Mn$_{2}$CaP$_{2}$ (P-3m1), +1.5% uniaxial strain along [0001], other dimensions held by r²SCAN => mean nearest-neighbor separation 2.476 Å, minimum distance from Mn to its nearest neighbors 2.360 Å, maximum first-shell Mn–neighbour separation r$_{max}$ 2.362 Å
Mo$_{3}$SSe$_{5}$ (P3m1) by LDA => volume 18.9 Å³/atom
AgYSe$_{2}$ (P3m1) by HSE06 => calculated bandgap 2.66 eV
ordered SnSe$_{1.25}$Te$_{0.75}$ (P3m1) by r²SCAN+rVV10 => volume 27.1 Å³/atom
ScLuS$_{2}$BrCl (Pmm2) by HSE06+D3 => maximum phonon frequency at Γ (simulation cell) 356.0 cm⁻¹, E$_{mix}$ (ref. LuScS$_{2}$Br$_{2}$ and LuScS$_{2}$Cl$_{2}$, both Pmm2) 4.360 meV per atom
HfMgF$_{6}$ (Fm-3m) by LDA (remark: without LO-TO splitting) => highest optical phonon frequency at Γ 693 cm⁻¹
BaSiTeO6 (P-6c2) by PBEsol => calculated bandgap 3.30 eV
Zn$_{3}$AuNi$_{2}$ (P4/mmm), on the lattice of Ni2AuCu3 by PBEsol (remark: without LO-TO splitting) => highest optical phonon frequency at Γ 269 cm⁻¹
SnLi$_{2}$MgSe$_{3}$Te (Cm) by PBEsol => Voigt–Reuss–Hill shear modulus 11.81 GPa, Young's modulus E in the Hill approximation 31.55 GPa, Poisson's ratio (Voigt–Reuss–Hill average) 0.336, speed of sound (longitudinal, polycrystalline) 3.428 km/s, isotropic aggregate V$_{S}$ 1.705 km/s
VSe$_{4}$ (P4/mcc) by HSE06 => volume 20.6 Å³/atom
Ni$_{2}$SiO$_{4}$ spinel, -1.6% biaxial strain in the (110) plane by r²SCAN+rVV10 => volume 9.1 Å³/atom [experiment: unstrained Ni2SiO4 (Fd-3m): volume 9.30 Å³/atom (293 K, diffraction)]
Sc$_{2}$SbTe (P4/mmm) by r²SCAN => basal-plane ρλ 17.44 10⁻¹⁶ Ω m², product of resistivity and electron mean free path along the c direction 17.89 10⁻¹⁶ Ω m²